Calculated properties

formula & space group & case & measured & functional & remark & result \\
\hline
Mo2Al3 & I4/mmm & - & - & PBEsol & - & DOS near E$_F$ (about ±0.2 eV) 0.527 states/eV per atom; shear modulus (VRH average) 65.39 GPa; Hill-averaged Young's modulus 171.7 GPa; C11 182.8 GPa; C12 149.4 GPa; C13 113.7 GPa \\
cubic Laves phase LuAl$_2$ & - & - & - & PBE+SOC & - & DOS near E$_F$ (about ±0.2 eV) 0.581 states/eV per atom \\
L12 ScPt$_3$ & - & [001] axis strained uniaxially by +3% & - & PBE & - & DOS near E$_F$ (about ±0.2 eV) 0.682 states/eV per atom; avg. Fermi velocity v$_F$ 3.866 10⁵ m/s \\
bcc Ta & - & - & plasma energy = 6.2 eV & PBEsol & - & DOS near E$_F$ (about ±0.2 eV) 1.305 states/eV per atom; avg. Fermi velocity v$_F$ 6.122 10⁵ m/s; unscreened plasma energy averaged over polarisation directions 9.100 eV; orientationally averaged ρλ figure of merit 4.132 10⁻¹⁶ Ω m² \\
YB$_6$ & Pm$\bar{3}$m, cubic & +4.5% biaxial (001) strain at constant perpendicular cell length & - & LAK & - & DOS near E$_F$ (about ±0.2 eV) 0.130 states/eV per atom \\
cubic Nb$_3$Sn & - & biaxial ε$_∥$ = +1%, (001) plane & - & PBEsol & - & DOS near E$_F$ (about ±0.2 eV) 1.315 states/eV per atom; mean in-plane normal stress in the tension-positive convention 1.956 GPa \\
TiP-type ZrAs & - & external pressure of 16 GPa & - & r2SCAN+SOC & - & DOS near E$_F$ (about ±0.2 eV) 0.265 states/eV per atom \\
AgCuSn$_2$ & P3m1, trigonal & - & - & r2SCAN+SOC & - & DOS near E$_F$ (about ±0.2 eV) 0.430 states/eV per atom \\
hcp Li & P6$_3$/mmc, hexagonal & [0001] axis strained uniaxially by +1.5% & unstrained Li (Im-3m): plasma energy = 6.4 eV (Drude fit to optical data), plasma energy = 6.4 eV (by fitting optical data) & revPBE+D3(BJ) & - & DOS near E$_F$ (about ±0.2 eV) 0.461 states/eV per atom; avg. Fermi velocity v$_F$ 7.733 10⁵ m/s; unscreened plasma energy averaged over polarisation directions 6.846 eV; basal-plane Drude plasma energy ħω_p 6.902 eV; c-axis Drude plasma frequency 6.734 eV; orientationally averaged ρλ figure of merit 8.833 10⁻¹⁶ Ω m² \\
YN & Fm$\bar{3}$m, cubic & lattice parameters set to ScN values & - & r²SCAN & doubtful & DOS near E$_F$ (about ±0.2 eV) 0.020 states/eV per atom \\
ThCr2Si2-type BaPd2As2 & I4/mmm & - & - & PBE & - & DOS near E$_F$ (about ±0.2 eV) 0.447 states/eV per atom \\
MgAgAs-type LuAuSn & - & - & - & WC & - & DOS near E$_F$ (about ±0.2 eV) 0.071 states/eV per atom \\